GGA-PBEsol predicts that Ta$_{2}$Ba$_{2}$O$_{7}$ (space group #74) (remark: without LO-TO splitting) has a highest optical phonon frequency at Γ of 839 cm-1.
rVV10 predicts that Sn$_{3}$NbS$_{8}$ (space group #164) (at 1 GPa) (remark: without LO-TO splitting) has a highest optical phonon frequency at Γ of 326 cm-1.
r2SCAN meta-GGA gives K$_{3}$H$_{2}$F (space group #71) (at 1.5 GPa) (remark: without LO-TO splitting) a highest optical phonon frequency at Γ of 759 cm-1.
PET-OMAD-S+D3(BJ) (machine-learned potential) predicts that Al$_{2}$GaIn$_{3}$Sb$_{6}$ (space group #115) (remark: without LO-TO splitting) has a highest optical phonon frequency at Γ of 323 cm-1.
PET-OMAD-S (machine-learned potential) gives Au$_{2}$LaSrP$_{2}$ (space group #164) (remark: without LO-TO splitting) a highest optical phonon frequency at Γ of 255 cm-1.
r2SCAN meta-GGA gives InSc$_{2}$YN$_{4}$ (space group #65) (remark: without LO-TO splitting) a highest optical phonon frequency at Γ of 634 cm-1.
GGA-PBEsol gives Cd2Zn4SeS5 (space group P1) (+3% uniaxial strain along [001], other dimensions held) (remark: without LO-TO splitting) a highest optical phonon frequency at Γ of 310 cm-1.
r2SCAN meta-GGA gives MgCd3Hg2S6 (space group P3m1) (+1.6% uniaxial strain along [11-20], other dimensions held) (remark: without LO-TO splitting) a highest optical phonon frequency at Γ of 358 cm-1.
GGA-PBEsol predicts that SrK$_{2}$SiO$_{4}$ (space group #121) (remark: without LO-TO splitting) has a highest optical phonon frequency at Γ of 856 cm-1.
PET-OMat-S (machine-learned potential) gives ZnPtAuSc (space group #216) (remark: without LO-TO splitting) a highest optical phonon frequency at Γ of 220 cm-1.
Experimentally, unstrained TiO2 (anatase, I41/amd) has a highest zone-centre phonon of 639 cm⁻¹ (powder, Raman). r2SCAN meta-GGA gives anatase (TiO$_{2}$) (+0.5% uniaxial strain along [110]) (remark: without LO-TO splitting) a highest optical phonon frequency at Γ of 637 cm-1.
SevenNet-l3i5+D3(BJ) (machine-learned potential) predicts that TaCsOBrCl$_{3}$ (space group #1) (remark: without LO-TO splitting) has a highest optical phonon frequency at Γ of 546 cm-1.